Compound, Space group, Case, experiment, Method, Remark, Result
ordered ZnS0.6Te0.4, Cm, "neutral Te_{Zn} defect (site 2 of 5), 30-atom cell", -, r2SCAN+D4+SOC, -, theoretical largest gap near EF 0.622 eV; theoretical highest occupied to lowest unoccupied eigenvalue gap 0.622 eV
ZnCd4S4Te, I-4m2, "As_{S} defect (next to 4 Cd), 1 in 12", -, DFT (r2SCAN), -, theoretical largest gap near EF 1.010 eV; theoretical highest occupied to lowest unoccupied eigenvalue gap 0.000 eV
CuAlSTe, I212121, -, -, DFT (r2SCAN), -, theoretical largest gap near EF 1.179 eV; theoretical highest occupied to lowest unoccupied eigenvalue gap 1.179 eV
LuSb2O4Cl, P4/mmm, -, -, hybrid DFT (HSE06), -, theoretical largest gap near EF 1.804 eV; theoretical highest occupied to lowest unoccupied eigenvalue gap 1.804 eV
Hg2OCl, C2/c, "neutral V_{O} defect, 32-atom cell", -, HISS, -, theoretical largest gap near EF 2.549 eV; theoretical highest occupied to lowest unoccupied eigenvalue gap 2.549 eV
Ca2BiSbO6, R-3, -, -, TASK, -, theoretical largest gap near EF 3.560 eV; theoretical highest occupied to lowest unoccupied eigenvalue gap 3.560 eV
ZnHg2Cd2S5, Cm, "neutral V_{Cd} defect (site 1 of 2), 50-atom cell", -, SCAN+rVV10, -, theoretical largest gap near EF 0.849 eV; theoretical highest occupied to lowest unoccupied eigenvalue gap 0.000 eV
InSc4Y2N7, C2/m, "neutral Y_{Sc} defect (site 2 of 2), 42-atom cell", -, hybrid DFT (HSE06), -, theoretical largest gap near EF 1.508 eV; theoretical highest occupied to lowest unoccupied eigenvalue gap 1.508 eV
bromellite (BeO), -, "Zn_{Be} defect, 1 in 36", "undoped BeO (wurtzite, P63mc): band gap = 10.6 eV", CAM-B3LYP, -, theoretical largest gap near EF 12.33 eV; theoretical highest occupied to lowest unoccupied eigenvalue gap 12.33 eV
Sr3Bi2S4Te2, R-3m, "Ba substituting for Sr (site 2 of 2), 1 in 9", -, DFT-LDA, -, theoretical largest gap near EF 0.904 eV; theoretical highest occupied to lowest unoccupied eigenvalue gap 0.904 eV
TiSiO4, F-43m, "neutral H_{i} defect, 24-atom cell", -, r2SCAN+D3(BJ), -, theoretical largest gap near EF 4.264 eV; theoretical highest occupied to lowest unoccupied eigenvalue gap 4.264 eV
ZrBaO3, I4/mcm, "Ir_{Zr} defect, 1 in 6", "undoped ZrBaO3 (perovskite, Pm-3m): band gap = 5.0 eV (powder, optical spectroscopy)", hybrid DFT (HSE06), -, theoretical largest gap near EF 1.819 eV; theoretical highest occupied to lowest unoccupied eigenvalue gap 0.000 eV; net μ_spin per cell 1 Bohr magnetons; largest atomic spin magnetic moment 0.669 Bohr magnetons
Cs2SiH6, Fm-3m, "neutral V_{Cs} defect, 36-atom cell", -, DFT (r2SCAN), -, theoretical largest gap near EF 2.833 eV; theoretical highest occupied to lowest unoccupied eigenvalue gap 0.000 eV
Sn3HfO8, Immm, -, -, mBEEF, -, theoretical largest gap near EF 2.471 eV; theoretical highest occupied to lowest unoccupied eigenvalue gap 2.471 eV
ZnK2Cs2Sb2, R-3m, "neutral V_{Sb} defect, 28-atom cell", -, sX-LDA, -, theoretical largest gap near EF 0.698 eV; net μ_spin per cell 1 Bohr magnetons; largest atomic spin magnetic moment 0.112 Bohr magnetons
Bi2Ge3O9, P6_3/m, "Si_{Bi} defect, 1 in 4", -, HISS, -, theoretical largest gap near EF 3.544 eV; theoretical highest occupied to lowest unoccupied eigenvalue gap 3.544 eV; net μ_spin per cell 1 Bohr magnetons; largest atomic spin magnetic moment 0.176 Bohr magnetons
Cd8S7Se, R3m, "neutral S interstitial, 48-atom cell", -, hybrid DFT (HSE06), -, theoretical largest gap near EF 0.975 eV; theoretical highest occupied to lowest unoccupied eigenvalue gap 0.975 eV
AgRbCsSb, P2_1/m, "Ba_{Rb} defect, 1 in 8", -, r2SCAN+D3(BJ), -, theoretical largest gap near EF 1.299 eV; theoretical highest occupied to lowest unoccupied eigenvalue gap 0.000 eV
CuY3GeS7, P6_3, "P_{S} defect (site 3 of 3), 1 in 14", "undoped CuY3GeS7 (hexagonal, P63): band gap = 2.12 eV (approximate value)", HISS, -, theoretical largest gap near EF 1.426 eV; theoretical highest occupied to lowest unoccupied eigenvalue gap 1.131 eV; net μ_spin per cell 1 Bohr magnetons; largest atomic spin magnetic moment 0.333 Bohr magnetons
Bi2STeI2, -, sheet, -, hybrid DFT (HSE06), -, theoretical largest gap near EF 2.003 eV; theoretical highest occupied to lowest unoccupied eigenvalue gap 2.003 eV
ramsdellite TiO2, Pnma, "Pb_{Ti} defect, 1 in 8", undoped TiO2 (phase not stated): band gap = 3.01 eV, DFT (PBEsol), -, theoretical largest gap near EF 2.039 eV; theoretical highest occupied to lowest unoccupied eigenvalue gap 2.039 eV
CaWO4, C2/c, "Hf substituting for Ca, 1 in 4", -, B1WC, "doubtful: the moment doesn't fit the electron count, so bands are partly filled on this k-mesh", theoretical largest gap near EF 3.137 eV; theoretical highest occupied to lowest unoccupied eigenvalue gap 0.000 eV; net μ_spin per cell 1.5 Bohr magnetons; largest atomic spin magnetic moment 0.759 Bohr magnetons
Al3Ga4N7, R3m, -, -, hybrid DFT (HSE06), -, theoretical largest gap near EF 3.582 eV; theoretical highest occupied to lowest unoccupied eigenvalue gap 3.582 eV
ordered GaP0.5Sb0.5, P1, -, -, hybrid DFT (HSE06), -, theoretical largest gap near EF 0.826 eV; theoretical highest occupied to lowest unoccupied eigenvalue gap 0.826 eV